[LDA] Ti3GaO in Cmcm: shear modulus = 83 GPa, Young's modulus = 214 GPa
[r²SCANh] C15 Mg32 Sn1 in Im-3m, cubic: volume = 14 Å³/atom
[r²SCAN+rVV10] Li2 Se3 Sn2 in C2/m, monoclinic: shear modulus = 19 GPa, Young's modulus = 45 GPa
[r²SCAN] Be4 Cd3 Mo1 P16 Sn8 in I-4, tetragonal: shear modulus = 40 GPa, Young's modulus = 102 GPa
[HSEsol] Ag8 Ga7 S8 Sb1 Te8 in P1, triclinic: energy of formation = -0.4 eV/atom
[HSE] B2 Ba1 Ga2 O7 in Cmcm, orthorhombic: complexity factor of the electrons in HSE06 = 1, electron mass in HSE06, in the lightest direction = 0.38 mₑ, electron mass in HSE06, in the heaviest direction = 0.48 mₑ, least vertical distance from the electrons' band to the next, near its edge, in HSE06 = 1.97 eV, assured complexity factor of the electrons in HSE06 = 1, assured density-of-states mass of the electrons in HSE06 = 0.44 mₑ
[r²SCAN] L12 La3In (111) surface in Pm-3m, cubic: surface energy = 0.8 J/m2
[HSE] Ba2 O6 Pb1 Te1 in C2/m, monoclinic: energy of formation = -1.9 eV/atom
[r²SCAN] alpha-CaAlF5 in C2/c, monoclinic: shear modulus = 40 GPa, Young's modulus = 105 GPa
[r²SCAN] B2 Mg1 O4 in Pbcn, orthorhombic: net moment = 0.0 μB/atom
[r²SCAN] Hf12 O32 Sn3 Ta1 in C2, monoclinic: volume = 12 Å³/atom
[r²SCAN] B2 Ni1 Sc1 in Pnma, orthorhombic: energy of formation = -0.7 eV/atom
[r²SCAN+rVV10] CsAsF6 in R-3: shear modulus = 7 GPa, Young's modulus = 19 GPa
[r²SCAN's bands and phonons, by Fröhlich's formula] Li2 Se2 Sr1 in P-3m1, trigonal: Fröhlich coupling α of the more strongly coupled carrier, with r2SCAN's phonons = 2.2
[r²SCAN with independent particles and HSE06's gap] O7 P2 Pb2 in P-1, triclinic, gap: HSE06, wavelength: 589, thickness: 500: spread of the onset of absorption between polarisations = 0.20 eV, absorption coefficient at 589 nm = 0.00 per μm, limiting solar efficiency of a film 500 nm thick = 0.0 %, electronic permittivity by independent particles = 3.47, Abbe number = 37.2
[r²SCAN] monoclinic Dy2O3 in C2/m, interstitial Cl (remark: 4f moments left out): volume that one added Cl atom takes up = 21.5 Å³, change of the cell's net moment with one Cl atom added = 1 μB
[r²SCAN, without spin-orbit coupling, over all directions] olivine-type Mg2SiS4: mean electron mass = 0.47 m_e
[optB86b-vdW] ZrMo2O8 in C2/m: volume = 15 Å³/atom; vs experiment: ZrMo2O8 (C2/c): volume 13.00 Å³/atom (diffraction)
[r²SCAN+rVV10] Mn2 Te4 Ti1 in C2/m, monoclinic (remark: the magnetic order is undecided): net moment = 1.4 μB/atom
[optB86b-vdW] BiSbTe2S in R3m: volume = 31 Å³/atom
[r²SCAN] Fe2 Ge1 N1 Tb1 (102) surface in Cmcm, orthorhombic: surface energy = 1.4 J/m2
[r²SCAN, without spin-orbit coupling, at 300 K] 2H-GaP: density-of-states mass of the electrons = 1.05 mₑ, density-of-states mass of the holes = 0.98 mₑ
[r²SCAN+U] Mg3 O36 Pb1 V16 in I4, tetragonal: density = 4.22 g/cm³, energy above competing phases = 57 meV/atom
[the study of a defect (r²SCAN, against HSE06's band edges)] Ge64 Pt1 in R-3m, rhombohedral, Fe in an interstitial position: defect's formation energy in mid-gap, under the growth that favours it = 2.27 eV, interstitial's formation energy in mid-gap, from its element = 2.17 eV